Computed values

We ran r²SCAN on the neutral sulfur vacancy (site 5 of 6) in Zn₇S₆Te (space group #8) (42 atoms per supercell) and found that its calculated largest energy gap near the Fermi level is 1.783 eV and its calculated ε(lowest unoccupied) − ε(highest occupied) is 1.783 eV.
We ran TPSS on germanium-site boron in hafnium germanate (HfGeO₄) (space group #15) (1 of 4 replaced) and found that its calculated largest energy gap near the Fermi level is 4.033 eV and its calculated ε(lowest unoccupied) − ε(highest occupied) is 0.000 eV.
When sulfur-site phosphorus in tin monosulfide (SnS) (space group #11) (1 of 16 replaced) is calculated with r²SCAN, the calculated largest energy gap near the Fermi level is 0.228 eV and the calculated ε(lowest unoccupied) − ε(highest occupied) is 0.000 eV. When undoped SnS (Pnma) is measured, the band gap is 1.01 eV (powder, diffuse reflectance spectroscopy).
When a neutral aluminum-on-strontium antisite in SrAlSiN₃ (space group #4) (48 atoms per supercell) is calculated with DD-r2SCANH, the calculated largest energy gap near the Fermi level is 2.806 eV, the calculated ε(lowest unoccupied) − ε(highest occupied) is 2.806 eV, the net spin magnetisation per cell is 1 μB and the maximum spin magnetic moment on a single atom is 0.220 μB.
When the neutral cadmium vacancy in Fr₂CdSe₂ (space group #72) (30 atoms per supercell) is calculated with GGA-PBEsol, the calculated largest energy gap near the Fermi level is 1.623 eV and the calculated ε(lowest unoccupied) − ε(highest occupied) is 0.000 eV.
We ran HSE on neutral interstitial oxygen in Mg₇ZnO₈ (space group #8) (32 atoms per supercell) and found that its calculated largest energy gap near the Fermi level is 4.495 eV and its calculated ε(lowest unoccupied) − ε(highest occupied) is 4.495 eV.
When selenium-site bismuth in alpha-germanium selenide (1 of 16 replaced) is calculated with rVV10, the calculated largest energy gap near the Fermi level is 0.510 eV and the calculated ε(lowest unoccupied) − ε(highest occupied) is 0.000 eV. In the lab, undoped GeSe (Pnma) shows a band gap of 1.0 eV (single crystal, optical absorption).
We ran DD-RSH-CAM on K₂FeCuC₆N₆ (space group #2) (remark: doubtful) and found that its calculated largest energy gap near the Fermi level is 7.395 eV.